PET-OMat-S (machine-learned potential) gives Ti2NbAlC2 (P63mc) (remark: without LO-TO splitting) an ω_max(Γ) of 652 cm^-1.
r²SCAN predicts that Zr2TiPt3GeSi2 (Imm2) has a mean atomic volume of 18.5 Å³/atom.
r²SCAN predicts that fluorite-type SrCl2 (Fm-3m) (-2.4% biaxial strain in the (111) plane) (remark: without LO-TO splitting) has an ω_max(Γ) of 191 cm^-1.
TM gives MgSc2HfO6 (R-3, No. 148) an E_f of -3.38 eV atom⁻¹.
HSEsol gives NbTi2AlB (P4/mmm) a lowest optical phonon frequency at Γ (imaginary shown as negative) of 172.5 cm^-1.
r²SCAN predicts that V3PdAu (Fmm2, No. 42) has a density of states N(E) averaged over approximately EF ± 0.4 eV of 0.817 states/eV per atom and a maximum zone-centre phonon frequency ω_max of the modelled cell of 321.4 cm^-1.
r²SCAN gives LuTaC2 (R-3m, No. 166) a mean atomic volume of 12.4 Å³/atom.
TASK gives GaSc2Al3N6 (P3m1, No. 156) a hole conductivity effective mass (directional harmonic mean) of 0.787 m_e.
DFT-LDA predicts that OCl2 (I41/amd) (remark: without LO-TO splitting) has an ω_max(Γ) of 592 cm^-1.
r²SCAN gives magnesium metasilicate (MgSiO3) (C2/m, No. 12) a hole conductivity effective mass (directional harmonic mean) of 2.584 m_e.
In experiments on MgTe (F-43m), the band gap is 3.4 eV (zincblende, direct, low temperature). GW (G₀W₀@r2SCAN) predicts that zinc-blende magnesium telluride has a calculated energy gap of 4.02 eV.
HSE predicts that Li3PTeSe3 (Cm, No. 8) has an average distance from the Te site to its first coordination shell of 2.449 Å.
rev-vdW-DF2 predicts that ScGa3Se4Te2 (C2, No. 5) (remark: doubtful: the cell and its end members may not have kept one structure) has a ΔE_mix vs. Immm Sc2Se2Te and Immm Ga2Se2Te of 55.05 meV/atom.
GGA-PBEsol gives SrAuZn2Ga (I4mm, No. 107) a bulk modulus B of 69 GPa.
SOGGA predicts that LiSrSb (P4/nmm, No. 129) (remark: doubtful) has an electron effective mass m* of 0.13 m_e.
r2SCAN+SOC gives LuWF6 (Fm-3m, No. 225) a density of states N(E) averaged over approximately EF ± 0.2 eV of 1.132 states/eV per atom.
r²SCAN gives InAlGe2 (P4/mmm, No. 123) (in the InAlSn2 lattice) (remark: without LO-TO splitting) an ω_max(Γ) of 187 cm^-1.
rMS-RPBEl gives NbGa (P21/m, No. 11) a mean atomic volume of 16.4 Å³/atom.
B3PW91 predicts that ZnGaNO (Pmc21, No. 26) (in the ZnAlNO lattice) has a calculated smallest valence-to-conduction band gap at the same k-point of 3.232 eV.
As measured, GeO2 (P42/mnm) has a volume of 9.26 Å³/atom (diffraction). MACE-MPA-0 (machine-learned potential) gives germanium oxide (GeO2) (I41/amd, No. 141) a mean atomic volume of 10.8 Å³/atom.
PET-MAD-S 1.6+D3(BJ) (machine-learned potential) predicts that Sn3SeS5 (P3m1) (-0.75% biaxial strain in the (0001) plane) has a strain energy of 1.320 meV/atom and a ⟨σ∥⟩ (tension positive) of -1.208 GPa.
GGA-PBEsol predicts that Mo6IrAl (Pm-3, No. 200) (remark: without LO-TO splitting) has an ω_max(Γ) of 339 cm^-1.
GGA-PBEsol predicts that MoRu3Cu2 (P4/mmm, No. 123) (in the MoPt3Cu2 lattice) has a density of states N(E) averaged over approximately EF ± 0.2 eV of 1.442 states/eV per atom, a direction-averaged Drude plasma frequency of 5.956 eV, a bare in-plane plasma frequency ωp,ab of 6.638 eV, a bare c-axis plasma frequency ωp,c of 4.275 eV, a direction-averaged resistivity scaling figure of merit (ρ0λ) of 5.560 10⁻¹⁶ Ω m² and a basal-plane ρλ of 4.542 10⁻¹⁶ Ω m².
GGA-PBEsol gives La6Sb3SeS2 (C2/m) a vL (polycrystal) of 4.301 km s⁻¹, a polycrystalline shear wave velocity of 2.402 km s⁻¹ and a Debye temperature from elastic constants of 256.8 K.
MGGAC gives CsGeSbI6 (P312, No. 149) a calculated smallest valence-to-conduction band gap at the same k-point of 3.079 eV.
SevenNet-l3i5 (machine-learned potential) gives Mg2Rh (I4/mcm, No. 140) a mean atomic volume of 18.5 Å³/atom.
Experimentally, YTaO4 (P2/c) at ambient pressure has a volume of 12.21 Å³/atom (diffraction). GGA-PBEsol gives M-yttrium orthotantalate (at 4.5 GPa) a mean atomic volume of 11.8 Å³/atom.
HSE predicts that cadmium orthosilicate (Cd2SiO4) (P-3m1, No. 164) has a calculated smallest valence-to-conduction band gap at the same k-point of 2.979 eV.
r²SCAN gives Nb5In (P4/mmm, No. 123) (+2.4% isotropic strain within the (001) plane) a mean atomic volume of 19.1 Å³/atom.
r²SCAN gives Mg3Sc4Al (P4/mmm, No. 123) a density of states N(E) averaged over approximately EF ± 0.2 eV of 0.869 states/eV per atom.
MACE-MPA-0 (machine-learned potential) predicts that Ti2Mn2Ru (R-3m, No. 166) (remark: doubtful: it relaxed to a cell whose proportions differ from the given one's by over 8%) has a mean atomic volume of 13.3 Å³/atom.
GGA-PBEsol predicts that ScNb2Mo (Immm, No. 71) has a ν_VRH of 0.336, a vL (polycrystal) of 5.278 km s⁻¹, a polycrystalline shear wave velocity of 2.624 km s⁻¹ and a Debye temperature from elastic constants of 335.7 K.